{"formula": "WMo3S4Se4", "sg": "P3m1", "case": "-2.4% biaxial strain in the (0001) plane", "xc": "GFN1-xTB (tight binding)", "remark": "doubtful: it relaxed to a cell whose proportions differ from the given one's by over 8%", "volume [Å³/atom]": 17.8}
{"formula": "Tl2CO3", "sg": "No. 12", "case": "+4.5% biaxial strain in the (010) plane, other dimensions held", "xc": "DFT (r2SCAN)", "remark": "doubtful", "mean electron mass [m_e]": 0.78}
{"formula": "Pt3PdZn4", "sg": "No. 25", "case": "+0.75% biaxial strain in the (001) plane", "xc": "DFT-PBEsol", "longest distance from Pd to its first shell of neighbours [Å]": 2.787, "strain normal to the (001) plane [%]": -1.053}
{"formula": "Si4C", "sg": "No. 8", "case": "+1% biaxial strain in the (0001) plane", "xc": "GFN1-xTB (tight binding)", "energy relative to the unstrained cell [meV/atom]": 2.146, "mean in-plane stress, positive in tension [GPa]": 2.030}
{"formula": "LaRu2Si2", "sg": "No. 139", "xc": "DFT (LDA)", "volume [Å³/atom]": 17.1}
{"formula": "CsCu2Cl3", "sg": "No. 63", "measured": "CsCu2Cl3 (Cmcm): optical gap 4.33 eV (film, 90 K, optical absorption)", "xc": "GLLB-SC", "calculated band gap [eV]": 4.63}
{"formula": "MgGe2SnTe5", "sg": "P3m1", "xc": "WC", "density of states within about 0.2 eV of the Fermi level [states/eV per atom]": 0.621}
{"formula": "α-Bi2SeO5", "sg": "Aem2", "case": "-3% biaxial strain in the (100) plane", "xc": "rev-vdW-DF2", "mean electron mass [m_e]": 0.79}
{"formula": "HfZrCN", "sg": "No. 11", "xc": "DFT-PBEsol", "energy of formation [eV/atom]": -1.53}
{"formula": "TlGaSSe", "sg": "No. 156", "case": "+2.25% biaxial strain in the (0001) plane", "xc": "PET-OMAD-S+D3(BJ) (machine-learned potential)", "volume [Å³/atom]": 25.0}
{"formula": "Ni2GaBi", "sg": "Pmn21", "case": "+0.75% uniaxial strain along [001]", "xc": "DFT-PBE", "lattice constant a [Å]": 4.043, "lattice constant b [Å]": 6.213, "lattice constant c [Å]": 5.210, "density [g/cm³]": 10.05, "mean distance to the nearest neighbour [Å]": 2.540, "shortest distance from Bi to its first shell of neighbours [Å]": 2.760}
{"formula": "PdSe", "sg": "No. 84", "case": "-1.2% uniaxial strain along [110]", "xc": "DFT (r2SCAN)", "density of states within about 0.4 eV of the Fermi level [states/eV per atom]": 0.147}
{"formula": "ZrHfO4", "sg": "No. 115", "case": "at 12 GPa", "xc": "PW91", "hole mass (harmonic mean over directions) [m_e]": 1.121}
{"formula": "NaYbSe2", "sg": "R-3m", "measured": "highest zone-centre phonon 172.8 cm⁻¹ (single crystal, 3.3 K, Raman)", "xc": "DFT-PBE", "remark": "without LO-TO splitting", "top optical phonon [cm-1]": 182}
{"formula": "Ti2CoCu", "sg": "P4/mmm", "xc": "DFT (r2SCAN)", "volume [Å³/atom]": 13.6}
{"formula": "Zn3Sb2", "sg": "No. 224", "case": "at 3 GPa", "xc": "DFT (r2SCAN)", "calculated band gap [eV]": 0.00}
{"formula": "2H-CuGaO2", "measured": "CuGaO2 (Pna21): band gap 1.47 eV (powder, diffuse reflectance absorption edge)", "xc": "DFT-PBEsol", "calculated smallest direct gap [eV]": 1.384}
{"formula": "γ-AlH3", "case": "-4.5% biaxial strain in the (010) plane", "measured": "unstrained AlH3 (R-3c): optical gap 3.72 eV (powder, UV-vis diffuse reflectance absorption edge)", "xc": "DFT-PBE", "calculated band gap [eV]": 3.25}
{"formula": "CaCoF4", "sg": "No. 15", "xc": "PBE+U", "largest spin moment on one atom [μB]": 2.790}
{"formula": "SnGeO2", "sg": "P4/nmm", "case": "+4.5% biaxial strain in the (001) plane, other dimensions held", "xc": "DFT (LDA)", "remark": "without LO-TO splitting", "top optical phonon [cm-1]": 505}
{"formula": "Ti3Al", "sg": "I4/mmm", "measured": "Ti3Al (P63/mmc): volume 16.72 Å³/atom (300 K, diffraction)", "xc": "DFT-PBEsol", "volume [Å³/atom]": 16.2}
{"formula": "Mn2SSe", "sg": "No. 99", "case": "+0.5% biaxial strain in the (001) plane", "xc": "rVV10", "net moment [μB/atom]": 0.00}
{"formula": "Sb2RhCoO6", "sg": "No. 99", "xc": "DFT (LDA)", "energy of formation [eV/atom]": -1.17}
{"formula": "NiCuZn2", "sg": "No. 47", "case": "+2.4% biaxial strain in the (010) plane, other dimensions held", "xc": "DFT-PBEsol", "calculated band gap [eV]": 0.00}
{"formula": "alpha-quartz SiO2", "sg": "No. 152", "case": "-1% biaxial strain in the (0001) plane", "xc": "BKS (force field)", "energy relative to the unstrained cell [meV/atom]": 0.753, "mean in-plane stress, positive in tension [GPa]": -0.923}
{"formula": "MgCdZnS3", "sg": "No. 156", "case": "+2.4% biaxial strain in the (0001) plane", "xc": "r2SCAN+D3(BJ)", "hole mass (harmonic mean over directions) [m_e]": 0.566}
{"formula": "tetragonal perovskite BaTiO3", "case": "-1.2% biaxial strain in the (110) plane", "measured": "BaTiO3 (P4mm): electron mass 6.5 m_e (n-type)", "xc": "DFT-PBEsol", "mean electron mass [m_e]": 0.61}
{"formula": "MgZnSn2O6", "sg": "No. 146", "xc": "DFT-PBEsol", "calculated band gap [eV]": 1.96}
{"formula": "niccolite (NiAs)", "xc": "DFT (r2SCAN)", "density of states within about 0.2 eV of the Fermi level [states/eV per atom]": 0.481, "mean Fermi velocity [10⁵ m/s]": 5.959}
{"formula": "NiAl7", "sg": "No. 187", "xc": "DFT-PBEsol", "density of states within about 0.2 eV of the Fermi level [states/eV per atom]": 0.395}
{"formula": "1T-PtSe2", "case": "-1% biaxial strain in the (0001) plane", "measured": "unstrained PtSe2 (1T bulk, P-3m1): a = 3.727 Å; unstrained PtSe2 (P-3m1): density 9.53 g/cm³", "xc": "PBE+D3(BJ)", "lattice constant a [Å]": 3.734, "lattice constant c [Å]": 4.887, "density [g/cm³]": 9.935, "mean distance to the nearest neighbour [Å]": 2.518, "shortest distance from Pt to its first shell of neighbours [Å]": 2.518, "longest distance from Pt to its first shell of neighbours [Å]": 2.518}
{"formula": "Ni2AlAs", "sg": "Pmn21", "case": "+1.6% biaxial strain in the (001) plane, other dimensions held", "xc": "DFT (LDA)", "density of states within about 0.2 eV of the Fermi level [states/eV per atom]": 0.296, "energy relative to the unstrained cell [meV/atom]": 7.606, "mean in-plane stress, positive in tension [GPa]": 5.786}